When Mg3CdHg2Se2Te4 (P1) is calculated with GGA-PBEsol (remark: doubtful: it relaxed to a cell whose proportions differ from the given one's by over 8%), the volume per atom is 31.5 Å^3/atom. We ran HSE on MgZr3Pt2PdAl2 (Amm2) and found that its volume per atom is 18.0 Å^3/atom. We ran GGA-PBEsol on SnPb5SiO8 (Imm2) and found that its volume per atom is 19.4 Å^3/atom. We ran optB88-vdW on CaPtMnSi2 (I-4m2) and found that its volume per atom is 16.7 Å^3/atom. We ran r²SCAN on Ag2VAsO6 (P-1) and found that its volume per atom is 13.1 Å^3/atom. When CdSnSiO5 (C2/c) (-0.8% [001] uniaxial strain) is calculated with MACE-MPA-0+D3(BJ) (machine-learned potential), the volume per atom is 12.3 Å^3/atom. When Cu4Al (Cmmm) is calculated with r²SCAN, the volume per atom is 13.6 Å^3/atom. When CsCN (Pmmn) is calculated with r2SCAN+D3(BJ)-ATM, the volume per atom is 30.9 Å^3/atom. We ran HSE on LiCuGa2Se4 (I-4) and found that its volume per atom is 22.7 Å^3/atom. When MgLaAgSi2 (I-4m2) is calculated with mBEEF, the volume per atom is 20.1 Å^3/atom. When SnSe2 (I4/mcm) is calculated with r2SCAN+rVV10, the volume per atom is 25.3 Å^3/atom. When SnSe2 (P-3m1) is measured, the volume is 25.74 Å³/atom (diffraction). When Li3NbO4 (I4/mmm) is calculated with PET-OMat-S+D3(BJ) (machine-learned potential), the volume per atom is 8.9 Å^3/atom. As measured, Li3NbO4 (C2/m) has a volume of 9.48 Å³/atom (300 K, diffraction). When Na2MnSnS4 (I-4) is calculated with GGA-PBEsol, the volume per atom is 24.7 Å^3/atom. We ran HSE on Cd2HgZnS3Se (Pm) and found that its volume per atom is 24.9 Å^3/atom. When Ga3AlPBi3 (Pmm2) is calculated with BEEF-vdW, the volume per atom is 30.4 Å^3/atom. We ran SevenNet-l3i5 (machine-learned potential) on Ti3HfC3N (Amm2) and found that its volume per atom is 10.7 Å^3/atom. When CsKPtC2 (P3m1) is calculated with GGA-PBEsol, the volume per atom is 26.1 Å^3/atom. We ran PET-OMat-S (machine-learned potential) on Ni2Ge (P63/mmc) and found that its volume per atom is 11.8 Å^3/atom. We ran r2SCAN+SOC on Sr2MgAg (P4mm) and found that its volume per atom is 33.6 Å^3/atom. We ran GGA-PBEsol on In2GaAlSe4 (C2) and found that its volume per atom is 26.8 Å^3/atom. When Al5P2AsSb2 (R3m) ((0001) biaxial strain, ε = -1%) is calculated with GGA-PBEsol, the volume per atom is 23.9 Å^3/atom. When Sn3Si2 (I4_1/amd) is calculated with HISS, the volume per atom is 28.0 Å^3/atom. When MgYFe4 (F-43m) is calculated with rVV10, the volume per atom is 15.1 Å^3/atom. When HfSiO4 (I4_1/amd) (15 GPa) is calculated with GGA-PBEsol, the volume per atom is 10.1 Å^3/atom. In experiments on HfSiO4 (I41/amd) at ambient pressure, the volume is 10.73 Å³/atom (diffraction). When Fe2Al (P-3m1) is calculated with MACE-MPA-0 (machine-learned potential), the volume per atom is 12.4 Å^3/atom. We ran SevenNet-0 (machine-learned potential) on MgBeZn2S4 (P3m1) and found that its volume per atom is 19.5 Å^3/atom. We ran BEEF-vdW on MgAg2Sn (P4/mmm) and found that its volume per atom is 20.7 Å^3/atom. We ran PET-OMat-S (machine-learned potential) on SrNiZn2 (R3m) and found that its volume per atom is 21.5 Å^3/atom. We ran HSE on ScGaAlN3 (I4mm) (+1.5% biaxial strain in the (110) plane) and found that its volume per atom is 10.0 Å^3/atom. When L11 PtCu (9 GPa) is calculated with DFT-LDA, the volume per atom is 12.6 Å^3/atom. When Zr8SeS3 (Imm2) is calculated with PET-MAD-S 1.6 (machine-learned potential), the volume per atom is 20.9 Å^3/atom. When HfMoGe (Pnma) ((010) biaxial strain, ε = +0.5%) is calculated with HISS, the volume per atom is 16.9 Å^3/atom.